Computed values

r²SCAN predicts that BeZnHg3Te5 [Pm] has a mean distance from Zn to its 4 nearest neighbours of 2.655 Å and a mean distance from Hg to its 4 nearest neighbours of 2.812 Å.
HSE predicts that Co4Pd [R-3m] (remark: doubtful: it includes the strain energy of another functional's geometry) has an energy of formation of -0.05 eV/atom.
r²SCAN+rVV10 gives CoAs2O6 [P-31m] (remark: not the ground state) a largest spin moment on one atom of 2.708 μB. As measured, CoAs2O6 (P-31m) has an ordered moment of 2.66 μB (for Co, low-temperature neutron powder diffraction).
HSE predicts that the (11-20) surface of Fe2PtNi [R-3m] (7.8 Å film) has a net moment of 1.88 μB/atom.
HSE03 gives the (001) facet of Ta2Mn [I4/mmm] (9.7 Å thin film) a calculated band gap of 0.00 eV.
PET-OMAD-S (machine-learned potential) gives Ag2PdSn [P-6m2] a lowest optical phonon at the zone centre (negative if imaginary) of 40.06 cm⁻¹.
r²SCAN predicts that a neutral Al-on-Co antisite in Co2AlGe [Fm-3m] (32-atom cell) has a density of states within about 0.4 eV of the Fermi level of 0.263 states/eV per atom, a spin polarisation near the Fermi level of 25.05 % and a largest spin moment on one atom of 0.895 μB.
DFT-LDA predicts that the (11-20) surface of SrCuBi [P63/mmc] (9.2 Å film) has an electron affinity of 3.50 eV.
DFT-LDA gives Pb substituting for Mg in MgO2 [Pa-3] (1 in 16) (remark: doubtful: it includes the strain energy of another functional's geometry) a substitution energy of 5.25 eV.
SevenNet-0 (machine-learned potential) gives Ca4Mg4Si3Ge [I4mm] an energy of formation of -0.47 eV/atom.
r²SCAN predicts that Hf4CN3 [P4/mmm] has a density of states within about 0.4 eV of the Fermi level of 0.258 states/eV per atom.
r²SCAN+rVV10 gives a neutral tellurium vacancy (site 3 of 4) in Hf3SSeTe4 [P3m1] (36-atom cell, μ_i = μ_i(pure element)) a defect formation energy of 3.53 eV.
DFT-LDA gives a neutral zirconium vacancy (site 2 of 2) in ScZr4Se8 [R-3m] (cell size N_atoms = 26) a density of states within about 0.4 eV of the Fermi level of 0.409 states/eV per atom.
HSE gives Ca substituting for Sr in Sr2CoMoO6 [I4/m] (1 in 6) (remark: not the ground state) a substitution energy of 0.28 eV.
r²SCAN predicts that a neutral hafnium vacancy in Hf4N5 [I4/m] (cell size N_atoms = 36) has a density of states within about 0.4 eV of the Fermi level of 0.001 states/eV per atom.
r²SCAN+D4 predicts that the (11-20) facet of SrZnBiH [P3m1] (13.5 Å thin film) has a surface energy of 0.65 J/m2.